DFT results

Mo$_{3}$Fe$_{2}$O$_{8}$ [P6$_{3}$mc] by HSEsol → unit-cell parameter a 5.704 Å, c-axis lattice parameter 10.017 Å [measured: a = 5.78, c = 10.061 Å (hexagonal polar, 275 K, neutron powder diffraction)]
stannite ZnCu$_{2}$GeSe$_{4}$ [I-42m] by r²SCAN → mean atomic volume 21.8 Å³/atom [measured: volume 21.73 Å³/atom (diffraction)]
Heusler SnCuRh$_{2}$ [Fm-3m] by BLYP → formation enthalpy -0.22 eV/atom
skutterudite Ru$_{4}$LaP$_{12}$ by revPBE → mean atomic volume 15.8 Å³/atom
LaTe3 [Cmcm] by r2SCAN+D4 → unit-cell parameter a 4.402 Å, lattice parameter b 26.785 Å, c-axis lattice parameter 4.425 Å [measured: a = 4.392, b = 26.245, c = 4.417 Å (powder XRD, on the paper's own axes)]
hcp Cd [P63/mmc] by optB88-vdW, Reuss's bound, as under hydrostatic pressure → bulk modulus 39 GPa [measured: bulk modulus 49.03 GPa (298 K)]
orthorhombic VInO$_{4}$ by HSEsol → formation enthalpy -2.17 eV/atom
Pb$_{3}$Zr$_{5}$ [P6$_{3}$/mcm] by vdW-DF2 → formation enthalpy -0.06 eV/atom [measured: formation enthalpy -404 kJ/mol, or -0.524 eV per atom (give or take 0.032, by direct synthesis calorimetry)]
inverse spinel TiFe$_{2}$O$_{4}$ [Imma] by AM05 → mean atomic volume 10.4 Å³/atom [measured: TiFe2O4 (Fd-3m): volume 11.14 Å³/atom (diffraction)]
VYbO$_{4}$ [I4$_{1}$/amd] by HSE06 → computed bandgap 4.51 eV [measured: band gap 3.79 eV (optical absorption)]
Cu$_{2}$CeSi$_{2}$ [I4/mmm] by r2SCAN+rVV10 → spin magnetic moment of Ce 0.78 μ_B [measured: ordered moment 0.1 μB (ThCr2Si2 type, for Ce, A-type, slight Si excess, spin-density wave, approximate)]
calomel (HgCl) by r2SCAN+rVV10, harmonic (remark: without LO-TO splitting) → highest-frequency Γ mode without LO–TO splitting 266 cm-1 [measured: highest zone-centre phonon 270 cm⁻¹ (A1g symmetric Hg-Cl stretch, Raman)]
Ca4LaO(BO3)3 [Cm] by HSE06 → c$_{33}$ 159 GPa, c$_{44}$ 34.3 GPa, c$_{66}$ 44.7 GPa
Pb$_{4}$V$_{2}$O$_{21}$Se$_{6}$ [Fdd2] by RPBE (remark: it relaxed far from the starting structure) → mean atomic volume 20.4 Å³/atom [measured: volume 15.07 Å³/atom (296 K, diffraction)]
orthoferrite FeYbO$_{3}$ by r2SCAN+D4 → unit-cell parameter a 5.551 Å, lattice parameter b 7.521 Å, c-axis lattice parameter 5.208 Å [measured: a = 5.557, b = 7.57, c = 5.231 Å (powder XRD, on the paper's own axes)]
A15 Nb3Ge [Pm-3n] by PBE+D3 → unit-cell parameter a 5.099 Å [measured: a = 5.168 Å (cubic, X-ray diffraction)]
chalcopyrite AgFeSe2 [I-42d], on the r2SCAN structure by r2SCAN0 → computed bandgap 2.73 eV [measured: band gap 0.23 eV (chalcopyrite)]
ZnErCsTe$_{3}$ [Cmcm] by RPBE → formation enthalpy -1.10 eV/atom
CsCl-type CsBr [Pm-3m] by revPBE → long-wavelength transverse optical (TO) phonon frequency 39.1 cm-1 [measured: zone-centre TO phonon 9.2 meV]
Tl-2212 (Cu$_{2}$CaBa$_{2}$Tl$_{2}$O$_{8}$) by RPBE → magnetic moment per atom 0.00 μB per atom
Sn$_{3}$Y$_{5}$ [P6$_{3}$/mcm] by BEEF-vdW → formation enthalpy -0.74 eV/atom [measured: formation enthalpy -582.4 kJ/mol (calorimetry)]
BaB$_{6}$ [Pm-3m] by SCAN → mean atomic volume 11.0 Å³/atom [measured: volume 11.11 Å³/atom (diffraction)]
YbTe [Fm-3m] by BLYP → mean atomic volume 33.8 Å³/atom [measured: volume 32.31 Å³/atom (diffraction)]
D022 VAl3 [I4/mmm] by HSE06 → magnetic moment per atom 0.00 μB per atom